We ran rVV10 on C8H18N2O4 [C2/m] (at 3 GPa) and found that its atomic volume is 7 Å^3/atom. When C8H18N2O4 (C2/m) at ambient pressure is measured, the volume is 8.38 Å³/atom (298 K, diffraction).
When cubic Zn7W [Fm-3m, #225] is calculated with HSEsol, the atomic volume is 14 Å^3/atom.
We ran MACE-MPA-0 (machine-learned potential) on orthorhombic Nb2HfP [Cmcm, #63] (P = 20 GPa) and found that its atomic volume is 16 Å^3/atom.
When GeSb6S10 [R-3m] (at 1 GPa) is calculated with r²SCAN+rVV10, the atomic volume is 23 Å^3/atom.
When monoclinic Mn6PdFe2 [C2/m, #12] is calculated with MACE-MPA-0 (machine-learned potential) (remark: not the ground state), the atomic volume is 12 Å^3/atom.
We ran Stillinger-Weber (force field) on tetragonal ordered Cd0.25Zn0.75Te [I-42m, #121] and found that its atomic volume is 30 Å^3/atom.
We ran PET-OMAD-S+D3(BJ) (machine-learned potential) on Sr2SnO4 [P42/ncm] (-1% uniaxial strain along [001]) and found that its atomic volume is 14 Å^3/atom.
When CaSiF6 [R-3] (-1% uniaxial strain along [0001]) is calculated with HSE06 (remark: doubtful: the pseudopotential, basis or grid may have caused an error), the atomic volume is 15 Å^3/atom.
We ran PET-OMat-S (machine-learned potential) on tetragonal Ta4BC [P4/mbm, #127] and found that its atomic volume is 13 Å^3/atom.
When PdAl2 [Fm-3m] is calculated with SevenNet-l3i5 (machine-learned potential), the atomic volume is 17 Å^3/atom.
We ran PBEsol on CaYLi2In2 [P-3m1] and found that its atomic volume is 24 Å^3/atom.
When rhombohedral Ge2Si7C [R3m, #160] is calculated with PET-OMat-S (machine-learned potential), the atomic volume is 19 Å^3/atom.
We ran SOGGA on Mn6CN2 [P-31m] and found that its atomic volume is 9 Å^3/atom.
We ran PET-OMAD-S (machine-learned potential) on monoclinic Al6Zr [C2/m, #12] and found that its atomic volume is 17 Å^3/atom.
We ran PET-MAD-S 1.6 (machine-learned potential) on trigonal Ga3NSb2 [P3m1, #156] and found that its atomic volume is 23 Å^3/atom.
When cubic Laves phase Ir2U is calculated with r2SCAN (remark: doubtful), the atomic volume is 18 Å^3/atom. As measured, it has a volume of 17.64 Å³/atom (diffraction).
When trigonal InGeP [P3m1, #156] is calculated with PBEsol, the atomic volume is 25 Å^3/atom.
When tetragonal Ag2CaSe4 [I41/a, #88] (P = 1 GPa) is calculated with r2SCAN, the atomic volume is 24 Å^3/atom.
We ran MACE-MPA-0 (machine-learned potential) on CrTi2HfN4 [R3m] (at 4 GPa) and found that its atomic volume is 10 Å^3/atom.
We ran MACE-MPA-0 (machine-learned potential) on gamma-YPS [P21/c, #14] and found that its atomic volume is 13 Å^3/atom. Experimentally, Y2Si2O7 (C2/m) has a volume of 12.91 Å³/atom (100 K, diffraction).
When monoclinic Sr2SiTeSe3 [P21/m, #11] is calculated with PET-MAD-S 1.6 (machine-learned potential), the atomic volume is 29 Å^3/atom.
When monoclinic In6AgCuNi4 [P2/m, #10] (uniaxially strained by +2.4% along [100]) is calculated with PBEsol, the atomic volume is 18 Å^3/atom.
When tetragonal Sc4As2PSe [P4/mmm, #123] is calculated with PBEsol, the atomic volume is 19 Å^3/atom.
When tetragonal Hg2Pb3S3Te2 [I-4m2, #119] is calculated with HSE06, the atomic volume is 36 Å^3/atom.
We ran r2SCAN on orthorhombic In2Cu3Ge [Amm2, #38] and found that its atomic volume is 17 Å^3/atom.
We ran PBEsol on monoclinic Cu3PtAg4 [C2/m, #12] and found that its atomic volume is 15 Å^3/atom.
We ran PET-OMat-S (machine-learned potential) on tetragonal AlYSc2N4 [P4mm, #99] and found that its atomic volume is 12 Å^3/atom.
When tetragonal W5Si3 (pentatungsten trisilicide) [I4/mcm, #140] (-0.8% isotropic strain within the (110) plane) is calculated with HSE06, the atomic volume is 14 Å^3/atom.
When Mn3P [I-4] (-0.8% uniaxial strain along [001]) is calculated with PBEsol, the atomic volume is 10 Å^3/atom. In experiments on unstrained Mn3P (I-4), the volume is 12.13 Å³/atom (diffraction).
We ran PET-OMat-S (machine-learned potential) on Ga6PAs5 [Cm] (-3% biaxial strain in the (010) plane) and found that its atomic volume is 22 Å^3/atom.
We ran PBEsol on Mn2FePb3 [Cmmm] and found that its atomic volume is 19 Å^3/atom.
We ran PBEsol on monoclinic Mg5CaSe6 [C2/m, #12] and found that its atomic volume is 21 Å^3/atom.